Calculated properties

Q: What does rev-vdW-DF2 give for SnSeTe [P3m1] (remark: doubtful: it relaxed to a cell whose proportions differ from the given one's by over 8%)?
A: The electronic DOS in a window of about ±0.2 eV centered on the Fermi energy is 0.555 states/eV per atom and the Fermi-surface average of v_F is 7.140 10⁵ m/s.

Task: estimate the rev-vdW-DF2 result for S1 Se2 Sn4 Te1 [Pm] (same cell size and shape as Ge4SSe2Te) (remark: doubtful).
Answer: electronic DOS in a window of about ±0.2 eV centered on the Fermi energy 0.060 states/eV per atom

Q: What does BLYP give for Co6 Fe1 Mn1 [P4/mmm]?
A: The electronic DOS in a window of about ±0.2 eV centered on the Fermi energy is 1.479 states/eV per atom, the spin polarization around the Fermi energy is -20.35 % and the maximum atom-resolved spin moment is 2.591 μ_B.

Task: estimate the r²SCAN result for rock-salt InSb [Fm-3m].
Answer: electronic DOS in a window of about ±0.2 eV centered on the Fermi energy 0.600 states/eV per atom and Fermi-surface average of v_F 9.940 10⁵ m/s

Task: estimate the PBEsol result for C2 Hf1 Nb1 [P4/mmm].
Answer: electronic DOS in a window of about ±0.2 eV centered on the Fermi energy 0.297 states/eV per atom, Fermi-surface average of v_F 7.045 10⁵ m/s, modulus of rigidity (Hill average) 213.4 GPa, aggregate Young's modulus Y (VRH) 513.5 GPa, elastic constant C11 554.3 GPa and elastic constant C12 191.5 GPa

Q: What does r²SCAN give for Nb3 Si2 V3 [R32]?
A: The electronic DOS in a window of about ±0.2 eV centered on the Fermi energy is 1.343 states/eV per atom.

Task: estimate the PBE+D3(BJ) result for Hf2TiSe6 [R-3] (+2.4% uniaxial strain along [11-20], other dimensions held) (remark: doubtful).
Answer: electronic DOS in a window of about ±0.2 eV centered on the Fermi energy 0.117 states/eV per atom

Task: estimate the LDA result for CuGaSe2 [Pmn21] (+2% biaxial strain in the (100) plane).
Answer: electronic DOS in a window of about ±0.2 eV centered on the Fermi energy 0.065 states/eV per atom, E_strain 6.477 meV per atom and mean biaxial stress (tension positive) 2.426 GPa

Task: estimate the r2SCAN+rVV10 result for LiMo3S6 [P-3m1].
Answer: electronic DOS in a window of about ±0.2 eV centered on the Fermi energy 0.530 states/eV per atom

Q: What does PBEsol give for C1 Ge3 Pb1 Si3 [R3m] (at 1.5 gigapascals)?
A: The electronic DOS in a window of about ±0.2 eV centered on the Fermi energy is 0.263 states/eV per atom.

Q: What does PBE give for Pb2 Pt3 S1 Te1 [R3m] (+1.5% (0001) biaxial strain) (remark: doubtful)?
A: The electronic DOS in a window of about ±0.2 eV centered on the Fermi energy is 0.256 states/eV per atom.

Q: What does r²SCAN give for Nd2 O3 [P-3m1]?
A: The electronic DOS in a window of about ±0.2 eV centered on the Fermi energy is 1.835 states/eV per atom, the spin polarization around the Fermi energy is 100 % and the maximum atom-resolved spin moment is 2.706 μ_B.
Experiment gives Nd2 O3 (P-3m1) an ordered moment of 1.87 μB (trigonal A-type, ceramic, for Nd, 0.28 K, neutron powder diffraction).

Q: What does PBEsol give for Ga2Al2N3P [P3m1]?
A: The electronic DOS in a window of about ±0.2 eV centered on the Fermi energy is 0.063 states/eV per atom.

Q: What does LDA give for 1T-NiTe2 [P-3m1] (+1% (0001) biaxial strain)?
A: The electronic DOS in a window of about ±0.2 eV centered on the Fermi energy is 0.524 states/eV per atom, the Fermi-surface average of v_F is 6.167 10⁵ m/s, the E_strain is 2.072 meV per atom and the mean biaxial stress (tension positive) is 1.437 GPa.

Q: What does r²SCAN give for Au1 Bi1 In1 Pd1 [F-43m]?
A: The electronic DOS in a window of about ±0.2 eV centered on the Fermi energy is 0.826 states/eV per atom and the Fermi-surface average of v_F is 5.257 10⁵ m/s.

Task: estimate the PBE+SOC result for rock-salt YSb [Fm-3m] (at 6 GPa).
Answer: electronic DOS in a window of about ±0.2 eV centered on the Fermi energy 0.157 states/eV per atom and Fermi-surface average of v_F 7.651 10⁵ m/s